SCAN run on Sn2TeSe2S4 (C2) (remark: doubtful: it includes the strain energy of another functional's geometry) finished: energy of formation = -0.28 eV per atom
DFT (LDA) run on tetragonal Mg2AgAlS4 (I-42m) finished: mean electron mass = 0.23 electron masses
DFT-r2SCAN run on monoclinic Cd3ZnSe3Te (Cm), under 1.5 GPa pressure finished: calculated smallest direct gap = 0.975 eV
CAM-B3LYP run on wolframite-type indium niobate, shear strain of +1.5% between the [100] and [010] directions finished: lowest optical phonon at the zone centre (negative if imaginary) = 121.7 cm⁻¹
DD-RSH-CAM run on tetragonal Cu2ZnI4 (I-42m), -1% uniaxial strain parallel to [100] finished: calculated smallest direct gap = 4.143 eV [experiment: Cu2ZnI4 (I-42m): band gap 3.1 eV (film, optical absorption)]
DFT-PBEsol run on tetragonal HfTiNb2Ge2 (I4mm) (remark: without LO-TO splitting) finished: top optical phonon = 302 cm⁻¹
DFT-PBEsol run on orthorhombic BaYAgTe3 (Cmcm) finished: volume = 30.9 Å³ per atom [experiment: volume 31.42 Å³/atom (diffraction)]
DFT-r2SCAN run on orthorhombic Ge5Si2C (Cmm2), under 8 GPa pressure finished: density of states within about 0.2 eV of the Fermi level = 0.040 states/eV per atom
HLE17 run on rhombohedral Ga3AlN3Sb (R3m) finished: density of states within about 0.2 eV of the Fermi level = 0.286 states/eV per atom
DFT-r2SCAN run on hexagonal Nb2Mo3N5 (P-6m2) finished: energy of formation = -0.76 eV per atom
DFT-PBEsol run on rhombohedral CsSnSb (R3m) finished: elastic constant C33 = 43.69 GPa, elastic constant C44 = 14.94 GPa, Poisson's ratio (Hill average) = 0.251, longitudinal speed of sound in a polycrystal = 2.823 km/s, transverse speed of sound in a polycrystal = 1.628 km/s, elastic Debye temperature = 156.9 K
optB88-vdW run on tetragonal VAu4 (I4/mmm) finished: density of states within about 0.2 eV of the Fermi level = 0.663 states/eV per atom
DFT-PBEsol run on orthorhombic PbSi3CGe3 (Amm2), (010)-plane biaxial strain: +2.25% (remark: without LO-TO splitting) finished: top optical phonon = 628 cm⁻¹
optB88-vdW run on SO3 (P21/c) finished: volume = 12.4 Å³ per atom [experiment: volume 13.78 Å³/atom (diffraction)]
DD-RSH-CAM+SOC run on trigonal Li2Ta2SeS3 (P3m1) finished: calculated smallest direct gap = 1.564 eV
HSE12+SOC run on cubic HfPtNiZn (F-43m), (111)-plane biaxial strain: -1% finished: volume = 15.0 Å³ per atom
DFT-r2SCAN run on Ag3TaSe4 (P-43m) finished: density = 5.632 g/cm³, mean distance to the nearest neighbour = 2.528 Å, lattice constant a = 6.231 Å, mean distance from the Ta site to its 4 nearest neighbours = 2.467 Å
DFT-r2SCAN run on orthorhombic LuScTe2BrCl (Pmm2) (remark: doubtful: it includes the strain energy of another functional's geometry) finished: energy of formation = -1.83 eV per atom
DFT-r2SCAN run on NiPd5 (Cmmm) finished: density = 11.40 g/cm³, mean distance to the nearest neighbour = 2.688 Å, lattice constant a = 3.852 Å, lattice constant b = 11.53 Å, lattice constant c = 3.878 Å, mean distance from the Ni site to its 12 nearest neighbours = 2.706 Å
DFT-r2SCAN run on tetragonal Hf2ZrCu (P4/mmm) finished: volume = 19.7 Å³ per atom
SCAN+rVV10 run on Ca2SrWO6 (C2/m) finished: calculated band gap = 3.31 eV
r²SCAN+D3(BJ)-ATM run on thortveitite-type scandium pyrogermanate, (100)-plane biaxial strain: +1.5% finished: calculated band gap = 4.94 eV
DFT-HSE06 run on tulameenite (FePt2Cu) finished: lowest optical phonon at the zone centre (negative if imaginary) = 73.68 cm⁻¹
PET-OMAD-S+D3(BJ) (machine-learned potential) run on orthorhombic Mg2SnO4 (magnesium orthostannate) (Pbam) finished: energy relative to the Fd-3m structure = -2.88 meV/atom
DFT-PBEsol run on L12 Ni3Co (Pm-3m) finished: density of states within about 0.2 eV of the Fermi level = 1.522 states/eV per atom, mean Fermi velocity = 2.323 10⁵ m/s, spin polarisation near the Fermi level = -79.71 %, largest spin moment on one atom = 1.675 μB [experiment: Ni3Co (alloy, Fm-3m): ordered moment 1.9 μB (for Co, neutron diffuse scattering)]
r²SCAN+D3(BJ) run on monoclinic Te4SbAs3I4 (Cm) finished: mean electron mass = 0.27 electron masses
DFT-PBEsol run on Ba2MgAu (Amm2) finished: density of states within about 0.2 eV of the Fermi level = 0.729 states/eV per atom, mean Fermi velocity = 3.513 10⁵ m/s, shear modulus (Hill average) = 8.04 GPa, Young's modulus (Hill average) = 21.33 GPa, Drude plasma energy (mean over directions) = 2.833 eV, resistivity times mean free path, ρλ (mean over directions) = 26.18 10⁻¹⁶ Ω m²
SevenNet-0 (machine-learned potential) run on tetragonal MgGa2Se4 (magnesium gallium selenide) (I-4) finished: elastic constant C44 = 24.64 GPa, highest zone-centre vibration of the computed cell = 251.7 cm⁻¹, Poisson's ratio (Hill average) = 0.277, longitudinal speed of sound in a polycrystal = 3.608 km/s, transverse speed of sound in a polycrystal = 2.004 km/s, elastic Debye temperature = 223.7 K
PET-OMAD-S (machine-learned potential) run on hexagonal Zr4SbC2As (P-6m2) finished: bulk modulus = 147 GPa
DFT-PBEsol run on tetragonal MgSnBi2 (I-42d) finished: lowest optical phonon at the zone centre (negative if imaginary) = 16.43 cm⁻¹
PET-OMAD-S (machine-learned potential) run on tetragonal MgNb2Ni3 (P4/mmm), (001)-plane biaxial strain: +1.6% finished: volume = 13.9 Å³ per atom
DFT-HSE06 run on tetragonal HfZr3Pd2 (P4mm), under 2 GPa pressure (remark: without LO-TO splitting) finished: top optical phonon = 236 cm⁻¹